Simulation summary

According to HSE06, Ba2FeMoO6 (#123) (remark: doubtful) has a largest spin moment on one atom of 4.149 μB. Measurements on Ba2FeMoO6 (Fm-3m) find an ordered moment of 4.1 μB (for Fe, give or take 0.1, at 10 K, by neutron diffraction, on a powder). At the AM05 level, Y2Ni2O7 (Fd-3m) (remark: doubtful: it includes the strain energy of another functional's geometry) shows a formation energy of -2.08 eV/atom. At the MS1 level, Sr2ErPt4Si3 (P-4m2) (on the lattice of Sr2ErPt4Ga3) shows a density of states within about 0.2 eV of the Fermi level of 0.672 states/eV per atom, a spin polarisation near the Fermi level of -31.67 % and a largest spin moment on one atom of 2.836 μB. According to PET-OMAD-S (machine-learned potential), Ti3V2N4 (#12) (at 4 gigapascals) has a bulk modulus of 259 GPa. At the rev-vdW-DF2 level, ScGeSbS4 (R3m) shows a computed smallest direct gap of 0.397 eV. At the rVV10 level, Fe2Ni9Sn (#123) shows a bulk modulus of 177 GPa. At the r2SCAN-L level, TaSe2 (#187) shows a density of states within about 0.4 eV of the Fermi level of 0.662 states/eV per atom. According to PBEsol, Au3Ge (#59) has a reflectance at 589 nm of 67.27 %, an extinction coefficient at 589 nm of 4.468 and an extinction coefficient at 193 nm of 1.868. At the rev-vdW-DF2 level, HfS3 (#63) (-1% (010) biaxial strain) shows an energy relative to the unstrained cell of 2.174 meV/atom and a mean in-plane stress, positive in tension of -1.586 GPa. At the r2SCAN level, NiMgAs (F-43m) shows a formation energy of -0.45 eV/atom. According to HSE06, RuFeCoGa (#216) has a formation energy of -0.35 eV/atom. According to HSEsol, MgPt2Ni (P4/mmm) (spins alternating (100) planes) has a density of states within about 0.4 eV of the Fermi level of 0.363 states/eV per atom and a largest spin moment on one atom of 1.007 μB. At the WC level, Mo3AsP2 (#155) (ordered, space group R32, 42% unlike pairs) shows a density of states within about 0.4 eV of the Fermi level of 0.435 states/eV per atom. According to PET-OMAD-S (machine-learned potential), InGa5BN7 (#160) has a volume of 11.2 Å³/atom. According to HSE06, Fe7Ge (#225) (in the unit cell of Ni7Ge) has a magnetic moment of 2.45 μB/atom. At the PET-MAD-S 1.6 (machine-learned potential) level, ordered FrZn0.5Cd0.5As (#187) (+0.5% (0001) biaxial strain) shows an energy relative to the unstrained cell of 0.471 meV/atom and a mean in-plane stress, positive in tension of 0.437 GPa. According to MACE-MPA-0 (machine-learned potential), Ca2RuCoSn4 (#38) has a shear modulus (Hill average) of 31.43 GPa, a Young's modulus (Hill average) of 81.34 GPa, a Poisson's ratio (Hill average) of 0.294, a longitudinal speed of sound in a polycrystal of 3.988 km/s, a transverse speed of sound in a polycrystal of 2.154 km/s and an elastic Debye temperature of 255.8 K. According to r2SCAN, Ga8As3Sb5 (P3m1) has a volume of 26.6 Å³/atom. At the r2SCAN+D3(BJ) level, C5H3At2N (#42) (in the unit cell of C5H3I2N) shows a shear modulus (Hill average) of 5.90 GPa, a Young's modulus (Hill average) of 15.65 GPa and a Poisson's ratio (Hill average) of 0.326. According to PBEsol, YbCu2 (Fd-3m) (on the lattice of YbPt2) (remark: 4f levels left out) has a computed band gap of 0.00 eV. At the PBEsol level, TaNb2WC4 (#160) shows an elastic constant C33 of 572.9 GPa, an elastic constant C44 of 265.0 GPa, a Poisson's ratio (Hill average) of 0.238, a longitudinal speed of sound in a polycrystal of 7.415 km/s, a transverse speed of sound in a polycrystal of 4.347 km/s and an elastic Debye temperature of 649.4 K. According to PET-OMat-S (machine-learned potential), B2Al4N5As (#156) has a bulk modulus of 79 GPa. At the HSE06 level, MgCd2Ni2O5 (#8) shows a formation energy of -1.34 eV/atom. At the BEEF-vdW level, Ti5CuAl4 (P4/mmm) shows a formation energy of -0.35 eV/atom.